N2S3Cl (Pbca): calculated and measured properties

Volume
- calculated, r2SCAN+rVV10: 18.89 Å³/atom
- calculated, HSE06+D3: 18.67 Å³/atom
- experiment: 19.44 Å³/atom (diffraction)